First-principles data

- yttrium tin nitride (YSnN2) [R-3m]: DFT-LDA average DOS within approximately ±0.2 eV of the Fermi level 0.718 states/eV per atom, average band velocity magnitude at EF 2.877 10⁵ m/s
- Lu2PdAg intermetallic [P4/mmm], uniaxial strain ε = +1.5% along [110]: HSE06 hybrid DFT (remark: doubtful) average DOS within approximately ±0.2 eV of the Fermi level 0.509 states/eV per atom, average band velocity magnitude at EF 7.365 10⁵ m/s
- MoIr4Al3 intermetallic [P4/mmm]: PBEsol+SOC average DOS within approximately ±0.2 eV of the Fermi level 0.706 states/eV per atom
- Sc3IrGa2AlGe2 [Amm2]: DFT (PBEsol) average DOS within approximately ±0.2 eV of the Fermi level 0.289 states/eV per atom, shear modulus (VRH average) 75.80 GPa, Young's modulus (Voigt–Reuss–Hill average) 186.4 GPa, Voigt-Reuss-Hill Poisson ratio ν_VRH 0.230, speed of sound (longitudinal, polycrystalline) 5.586 km/s, polycrystalline shear wave velocity 3.309 km/s
- Ti2InC [P63/mmc], +2.4% biaxial strain in the (10-10) plane: DFT-LDA average DOS within approximately ±0.2 eV of the Fermi level 0.332 states/eV per atom
- TaZr3C2N2 [Cmmm]: BEEF-vdW average DOS within approximately ±0.2 eV of the Fermi level 0.302 states/eV per atom
- D019 Fe3Sn [P63/mmc], uniaxial strain ε = -1% along [1-100]: r2SCAN meta-GGA average DOS within approximately ±0.2 eV of the Fermi level 0.530 states/eV per atom, spin polarisation near the Fermi level -31.29 %, largest atomic spin magnetic moment 2.793 μB; vs measured: unstrained Fe3Sn (P63/mmc): ordered moment = 2.2 μB (for Fe, saturation magnetisation)
- Lu3RhNi2 intermetallic [P4/mmm]: HSE06 hybrid DFT average DOS within approximately ±0.2 eV of the Fermi level 0.433 states/eV per atom
- titanium niobium silicide (TiNbSi2) [Immm], at the lattice parameters of TiVSi2: rev-vdW-DF2 average DOS within approximately ±0.2 eV of the Fermi level 0.477 states/eV per atom, average band velocity magnitude at EF 5.545 10⁵ m/s
- L10 NiFe [P4/mmm], +2.4% shear strain between [001] and [100]: MS1 average DOS within approximately ±0.2 eV of the Fermi level 0.602 states/eV per atom, average band velocity magnitude at EF 5.109 10⁵ m/s, spin polarisation near the Fermi level -48.59 %, largest atomic spin magnetic moment 2.793 μB, E(ε) − E(0) 1.998 meV atom⁻¹, shear stress 2.530 GPa; vs measured: unstrained Fe0.5Ni0.5 (alloy, Fm-3m): ordered moment = 2.54 μB (single crystal, for Fe, 300 K, disordered, neutron scattering)
- hexagonal Sb2Te, uniaxial strain ε = -1.6% along [1-100]: DFT-LDA average DOS within approximately ±0.2 eV of the Fermi level 0.101 states/eV per atom, E(ε) − E(0) 1.203 meV atom⁻¹, σ (uniaxial, tension positive) -0.794 GPa
- La2Ge2S [R-3m]: GAM average DOS within approximately ±0.2 eV of the Fermi level 0.488 states/eV per atom